| Compound | Space group | Case | Theory | Remark | Result | expt. |
|---|---|---|---|---|---|---|
| ordered Sn<sub>0.25</sub>Si<sub>0.75</sub> | Pmmn | (010)-plane biaxial strain: -1.5% | TASK | - | calculated band gap 0.61 eV | - |
| CsAuPbTe2 | Cmme | on the lattice of CsAuCdTe2 | PBEsol | - | frequency of the lowest Γ-point optical mode (negative values denote imaginary frequencies) -39.10 1/cm | - |
| BaGaSi | Pmmm | - | rVV10 | doubtful: it includes the strain energy of another functional's geometry | E<sub>f</sub> -0.46 eV/atom | - |
| Sc<sub>2</sub>HfIr<sub>2</sub> | P-3m1 | - | r2SCAN | - | a-axis lattice constant 4.469 Å; lattice parameter c 5.694 Å; density ρ 11.00 g/cm^3; average nearest-neighbor distance 2.757 Å | - |
| Ti<sub>2</sub>NbIn | Cmmm | - | r²SCAN+D3(BJ) | - | calculated band gap 0.00 eV | - |
| A15 Fe | Pm-3n | +2.4% biaxial strain in the (001) plane, other dimensions held | PBEsol+SOC | - | calculated band gap 0.00 eV | unstrained Fe (phase not stated): band gap = 0 eV (a metal, no gap) |
| Mg<sub>2</sub>MnI<sub>6</sub> | C2/m | using the Mg<sub>2</sub>CaI<sub>6</sub> cell parameters | DSH | - | highest spin magnetic moment among all atomic sites 4.824 Bohr magnetons | - |
| TaNbV<sub>3</sub> | Cm | at 3 GPa | HSE06 | - | DOS near E<sub>F</sub> (about ±0.2 eV) 0.920 states/eV per atom | - |
| Au<sub>3</sub>NbSeTe<sub>3</sub> | R3m | - | vdW-DF3-opt1 | - | volume per atom 29.1 Å³ per atom | - |
| perovskite MgGeO<sub>3</sub> | - | - | rigid-ion Morse (force field) | without LO-TO splitting | highest phonon wavenumber at q = 0 (without LO–TO splitting) 914 1/cm | MgGeO3 (R-3): highest zone-centre phonon = 719 cm⁻¹ (powder, 293 K, Raman spectroscopy) |
| SrO2 | Pna21 | - | HSE06 | - | volume per atom 14.9 Å³ per atom | SrO2 (I4/mmm): volume = 13.76 Å³/atom (diffraction) |
| HgAt<sub>2</sub> | P4<sub>2</sub>/nmc | - | r²SCAN+D4+SOC | - | E<sub>f</sub> -0.20 eV/atom | - |